formula, symmetry, case, observed, method, remark, result
Al1 Co1 Mn1 Ta1, F-43m, +0.8% equibiaxial strain in (110), -, GGA-PBEsol, doubtful: the gap is so narrow that the bands may be crossed or inverted, calculated E_g (direct) 0.063 eV
Bi1 Li3 O4, I-43m, -, -, evGW@r²SCAN, -, calculated E_g (direct) 4.043 eV; median photon energy hν for optical transitions 10.39 eV
Ba1 S4 Sr1 Zr1, I4mm, -, -, B3PW91, -, calculated E_g (direct) 1.925 eV
AgGaS2, R-3m, on the lattice of AgInS2, "unstrained AgGaS2 (chalcopyrite, I-42d): band gap = 2.73 eV (300 K)", r²SCAN, -, calculated E_g (direct) 0.600 eV
C13H16Ru, P212121, at p = 2 GPa, -, HISS, -, calculated E_g (direct) 4.549 eV
HfSn2S5Se, Cm, at 1.5 GPa, -, HSE, -, calculated E_g (direct) 1.834 eV
wolframite indium tantalate, P2/c, strained +1.5% in shear between [100] and [010], -, r²SCAN, -, calculated E_g (direct) 4.399 eV
Cd1 Pb4 S3 Se2, I4/mmm, "ε_[001] = -2.4%, uniaxial", -, HSE, -, calculated E_g (direct) 0.940 eV; strain energy 5.385 meV per atom; axial stress under uniaxial loading (tensile positive) -2.748 GPa
F1 H7 Lu8 O8, R3m, at p = 5 GPa, -, HSE, -, calculated E_g (direct) 4.353 eV; harmonic mean of the directional hole effective masses 1.115 mₑ
Mg4 Se1 Te4 Zn1, I-4m2, at the lattice parameters of Cd4ZnSeTe4, -, HSE, -, calculated E_g (direct) 2.647 eV
WMo2S5Te, P3m1, -, -, HSE06+D3(BJ), -, calculated E_g (direct) 1.177 eV
He (helium), P63/mmc, at p = 1.5 GPa, -, PBE0, -, calculated E_g (direct) 22.15 eV
C14H14N4O6, P-1, "ε_[100] = +3%, uniaxial", -, vdW-DF-cx, -, calculated E_g (direct) 1.879 eV
Al2 Br1 I1, C2/m, -, -, r²SCAN+D3(BJ), -, calculated E_g (direct) 0.839 eV
Ga1 In3 S4, P3m1, -, -, PBEsol+D3(BJ)+SOC, -, calculated E_g (direct) 0.760 eV
cristobalite-like GeSe2, I-42d, -, GeSe2 (P21/c): band gap = 2.5 eV (crystalline), GW (G0W0@PBEsol), -, calculated E_g (direct) 2.644 eV
C6H10INO2, P-1, -, -, HSE06+D3(BJ), -, calculated E_g (direct) 5.021 eV; harmonic mean of the directional hole effective masses 3.344 mₑ
Ca1 Se2, Pnnm, -, -, HSE, -, calculated E_g (direct) 2.574 eV
Cd1 Pb4 Se5, I4/mmm, -1% equibiaxial strain in (110), -, DD-PBE0, -, calculated E_g (direct) 0.772 eV
C8H2I4O4, C2/m, -, -, rVV10, -, calculated E_g (direct) 2.200 eV
As1 In6 P3 Sb2, P3m1, "ε_[0001] = +1%, uniaxial", -, M06-HF, -, calculated E_g (direct) 4.147 eV
GaNbF8, Cmmm, -, -, DD-r²SCANH, -, calculated E_g (direct) 8.145 eV
Pd1 S4 Si1, P2/m, -, -, HSE06+D3(BJ), -, calculated E_g (direct) 1.386 eV
Ca2TiO4, P4122, -, -, HSEsol, -, calculated E_g (direct) 4.868 eV
As1 Cd6 K3 P5 Rb3, P31m, -, -, HSE, -, calculated E_g (direct) 0.875 eV; harmonic mean of the directional hole effective masses 0.153 mₑ
Hf1 Mo4 O16 Zr1, Pm, -, -, CAM-B3LYP, -, calculated E_g (direct) 8.084 eV
Ag1 F3 Li2, P-3m1, -, -, HSE, -, calculated E_g (direct) 4.292 eV; harmonic mean of the directional hole effective masses 2.785 mₑ; median photon energy hν for optical transitions 13.38 eV
KCl3 (potassium trichloride), R-3m, -, -, HSE, -, calculated E_g (direct) 4.239 eV
FeSbO4 (iron(III) antimonate), I41md, -1.2% equibiaxial strain in (001), -, HSE03, -, calculated E_g (direct) 2.981 eV
Ga2 S1 Te2, Imm2, -, -, OFR2, -, calculated E_g (direct) 1.677 eV
Bi1 S5 Sb1 Sn2, Cmc21, at the lattice parameters of Sn2BiSbSe5, -, r²SCAN, -, calculated E_g (direct) 0.771 eV
CdTiO3 (cadmium titanium oxide), Pnma, "ε_[001] = +0.8%, uniaxial", "unstrained CdTiO3 (Pnma): band gap = 2.8 eV (powder, diffuse reflectance)", M08-SO, -, calculated E_g (direct) 6.957 eV; median photon energy hν for optical transitions 10.81 eV